DFT results

Ca3MnNiO6 (space group R-3c, No. 167), Mn-site Sn (Sn_Mn), 1 in 4 by PBEsol+DMFT (remark: not the ground state) -> maximum dynamically screened moment of a d shell in the paramagnetic state 2.927 μB, largest unscreened (instantaneous) d-shell local moment 3.126 μB
Ba2ZnIn, (110) slab, about 14 Å thick, with Y for the outermost Ba by r²SCAN -> workfunction 3.54 eV
ordered Mg0.5Cd0.5Se (space group I-42d, No. 122) by HSE06 -> a-axis length 6.041 Å, cell length c 12.11 Å, mass density 4.428 g/cm³, ⟨dNN⟩ 2.598 Å, Se–neighbour distance averaged over the 4 closest atoms 2.619 Å
ScAu2Si (space group Cmcm) by PBEsol -> electronic density of states near the Fermi level (within about 0.2 eV) 0.397 states/eV per atom
CdI2-type SiS2, Si-site Cu (Cu_Si), 1 in 9 by r2SCAN+D3(BJ) (remark: doubtful: the moment doesn't fit the electron count, so bands are partly filled on this k-mesh) -> M_tot per cell 0.594 μB, largest local spin magnetic moment μ_spin 0.182 μB
Ca5Si2Bi (space group Fmmm, No. 69), neutral native Ca interstitial (Ca_i), 32-atom cell by PBEsol (remark: doubtful: the average over energy may be far from the value at the Fermi level itself, and can even change the other way) -> electronic density of states near the Fermi level (within about 0.4 eV) 0.479 states/eV per atom
chalcopyrite MgSnSb2 by MACE-MPA-0 (machine-learned potential) -> formation enthalpy -0.13 eV/atom
TaMo3 (space group P4/mmm, No. 123), neutral vacant Mo site (Va_Mo) (site 3 of 4), 32-atom cell, Mo-rich by PBEsol -> formation energy E_f 4.04 eV
ordered ScOCl0.5Br0.5 (space group Pmm2, No. 25), 2D slab, 2 layers by r2SCAN+D3(BJ) -> CBM effective mass 1.17 m_e
Pd2Ag2Zn (space group I4/mmm, No. 139) by SG4 -> electronic density of states near the Fermi level (within about 0.4 eV) 0.269 states/eV per atom
eta-Ti4Ni2O by HSE06 -> electronic density of states near the Fermi level (within about 0.4 eV) 0.395 states/eV per atom, electron spin polarization in an energy window around EF 25.72 %, largest local spin magnetic moment μ_spin 0.559 μB
BeCdSSe (space group P3m1), (11-20) surface, 5.7 Å film by PBEsol+D3(BJ) -> CBM depth below vacuum 3.58 eV
ZnAlPS(11-20) surface (space group R3m, No. 160), 17.2 Å film by PET-MAD-S 1.6+D3(BJ) (machine-learned potential) -> surface energy γ 0.94 J m⁻²
FePdPt3 (space group Cm, No. 8) by HSE06 -> atomic volume 14.8 Å3/atom
ordered BiSbS1.5Se1.5 (space group Pmc2_1, No. 26) by SevenNet-0+D3(BJ) (machine-learned potential) -> formation enthalpy -0.39 eV/atom
LaPdZnGa2(1 0 0) surface (space group I-4m2, No. 119), 6.5 Å film by HSE06 (remark: doubtful: it includes the strain energy of another functional's geometry) -> surface energy γ 1.20 J m⁻²
VW3Cr4(1 1 0) surface (space group P4/mmm, No. 123), 8.4 Å film by r²SCAN -> surface energy γ 3.47 J m⁻²
CsAlCl4 (space group Pnma), (100) surface, 5.8 Å film by r2SCAN+rVV10 -> surface energy γ 0.14 J m⁻²
Zr3Sn (space group Cmcm, No. 63) by PET-OMat-S (machine-learned potential) -> atomic volume 22.4 Å3/atom; vs measured: Zr3Sn (Pm-3n): volume 22.31 Å³/atom (diffraction)
ordered ZnS0.125Se0.875 (space group P3m1, No. 156), neutral vacant Se site (Va_Se) (site 5 of 7), 48-atom cell by PBEsol -> calculated widest band gap in the vicinity of the Fermi level 1.297 eV, calculated HOMO-LUMO gap 1.297 eV
SrRh2Sn2(1 0 0) surface (space group P4/nmm, No. 129), 6.8 Å film by r2SCAN+SOC -> workfunction 3.75 eV
Ti3V2N4(0 0 1) surface (space group C2/m, No. 12), 12.4 Å film by PBEsol -> surface energy γ 2.66 J m⁻²
aragonite CaCO3(0 0 1) surface (space group Pnma, No. 62), 15.9 Å film by LDA -> calculated lowest direct bandgap 4.065 eV
chalcopyrite AgAlS2, Ag-site Hf (Hf_Ag), 1 in 8 by r2SCAN50 (remark: doubtful: the cell isn't fully relaxed) -> calculated widest band gap in the vicinity of the Fermi level 2.693 eV, calculated HOMO-LUMO gap 0.000 eV, M_tot per cell 3 μB, largest local spin magnetic moment μ_spin 1.113 μB; vs measured: undoped AgAlS2 (chalcopyrite, I-42d): band gap 3.13 eV